{"formula": "Ag2Y", "sg": "Fd-3m", "xc": "PET-OMat-S (machine-learned potential)", "remark": "without LO-TO splitting", "highest optical phonon frequency at Γ [cm⁻¹]": 199}
{"formula": "AlB2GaN4", "sg": "Pm", "xc": "PET-OMat-S (machine-learned potential)", "remark": "without LO-TO splitting", "highest optical phonon frequency at Γ [cm⁻¹]": 1028}
{"formula": "Al3Co", "sg": "Pm-3m", "case": "uniaxial strain ε = +2.4% along [111]", "xc": "PBEsol", "remark": "without LO-TO splitting", "highest optical phonon frequency at Γ [cm⁻¹]": 422}
{"formula": "MgO2Zn", "sg": "R-3m", "case": "uniaxial strain ε = -2% along [0001]", "xc": "PBEsol", "remark": "without LO-TO splitting", "highest optical phonon frequency at Γ [cm⁻¹]": 541}
{"formula": "cubic BaF2", "experiment": "highest zone-centre phonon 240.9 cm⁻¹ (fluorite, single crystal, 300 K, Raman spectroscopy)", "xc": "WC", "remark": "without LO-TO splitting", "highest optical phonon frequency at Γ [cm⁻¹]": 245}
{"formula": "tetrataenite (FeNi)", "case": "+3% equibiaxial strain in (100), other strain components zero", "xc": "SevenNet-l3i5 (machine-learned potential)", "remark": "without LO-TO splitting", "highest optical phonon frequency at Γ [cm⁻¹]": 179}
{"formula": "TaTe2", "case": "2D form, isotropic in-plane strain of +4.5%", "xc": "LDA", "remark": "without LO-TO splitting", "highest optical phonon frequency at Γ [cm⁻¹]": 189}
{"formula": "SSeW", "case": "2D form, uniaxially strained in-plane by +1%, normal to a shortest lattice vector", "xc": "PBEsol", "remark": "without LO-TO splitting", "highest optical phonon frequency at Γ [cm⁻¹]": 405}